First-principles data

trigonal La2Al3Si3 (P3m1) was studied in r2SCAN meta-GGA, where its formation energy equals -0.56 eV per atom.
Within r2SCAN meta-GGA, BaNiC2 (P4/nmm) is found to have a shear modulus of 23 GPa and a Young's modulus of 61 GPa.
wurtzite BP was studied in r2SCAN meta-GGA, where its density equals 2.97 g/cm³, its energy above competing phases equals 14 meV/atom and its cohesive energy equals 5.26 eV/atom. Experimentally, BP (cubic, F-43m) has a density of 2.97 g/cm³. Experimentally, BP (zincblende, F-43m) has a cohesive energy of 5.2 eV per atom.
A neutral O vacancy in Ba18BiV11O48 (Cm) (O-rich) was studied in r2SCAN meta-GGA, where its formation energy equals 0.36 eV.
Within r2SCAN meta-GGA, cubic GaBF4 (P213) is found to have a volume of 14.6 Å³ per atom.
Within r2SCAN meta-GGA, a (001)-oriented tetragonal YCuOTe surface (P4/nmm) is found to have a surface energy of 0.74 J/m².
Within RPBE, the (010) surface of Y7In3O2 (Cmmm) (remark: on (010), next to Y) is found to have a barrier to splitting gaseous N2 in RPBE of 0.79 eV.
orthorhombic TlGaCl6 (P21212) was studied in HSE06 hybrid DFT, where its calculated band gap equals 2.10 eV.
monoclinic BSe (C2/m) was studied in r²SCAN+rVV10, where its magnetic moment equals 0.00 μB per atom.
rhombohedral In7AsP6 (R3) was studied in r²SCAN+rVV10, where its formation energy equals -0.35 eV per atom.
Within HSE06 hybrid DFT, rhombohedral Sr4Ca3PbS8 (R-3m) is found to have a calculated band gap of 3.05 eV.
monoclinic Mg11Al6Ti6O32 (C2/m) was studied in HSE06 (on a learned potential's structures, which DFT didn't relax again where its forces were small, with any size correction from that potential's own relaxations, and in HSE06's lattice) (remark: here with no correction for the supercell's size), where its migration barrier for interstitial Cu along the easiest path, by HSE06 equals 3.19 eV.
Within r2SCAN meta-GGA, AlVO3 (R3c) is found to have a magnetic moment of 0.40 μB per atom.
Within r2SCAN meta-GGA, tetragonal Li2HgSiO4 (I-42m) is found to have a density of 5.74 g/cm³ and a cohesive energy of 4.59 eV/atom.
Within HSE06 hybrid DFT, monoclinic Ba4CuNiTi2O12 (C2/m) is found to have a calculated least direct gap of 0.52 eV.
A substitutional phosphorus impurity at the sulfur site (P_S) in triclinic K3Y3AgMg3CdAlSe5S7 (P1) was studied in r²SCAN+rVV10, against HSE06's band edges, where its dopant acceptor level above the valence-band top equals 0.77 eV and its defect's deepest level, from the nearer band edge equals 0.77 eV.
tetragonal BeV2O6 (I41/acd) was studied in DFT (PBEsol), where its magnetic moment equals 0.00 μB per atom.
Within r2SCAN meta-GGA, a (111)-oriented tetragonal LaMgGe surface (P4/nmm) is found to have a surface energy of 0.81 J/m².
The (10-11) surface of Ba4Ag2As2SeS (P-3m1) was studied in r²SCAN+rVV10 (remark: may be polar), where its surface energy equals 0.84 J/m².
Within r2SCAN meta-GGA, monoclinic Zr3Ti6SbO20 (P2) is found to have a shear modulus of 81 GPa and a Young's modulus of 212 GPa.
a (103)-oriented tetragonal Ag2PbMgS4 surface (I-4) was studied in r²SCAN+rVV10 (remark: perhaps lowered by a distortion), where its surface energy equals 0.52 J/m².
a (10-10)-oriented hexagonal CoRu3 surface (P63/mmc) was studied in r2SCAN meta-GGA, where its work function equals 4.85 eV.
Within r²SCAN+U, lepidocrocite (FeO(OH)) (Cmc21) is found to have a formation energy of -1.46 eV per atom. Experimentally, it has a formation enthalpy of -549.6 kJ/mol (at 298 K, by acid-solution calorimetry).
a (100)-oriented monoclinic CsSi surface (C2/c) was studied in r²SCAN+rVV10, where its semilocal ionisation energy equals 2.22 eV and its semilocal electron affinity equals 0.44 eV.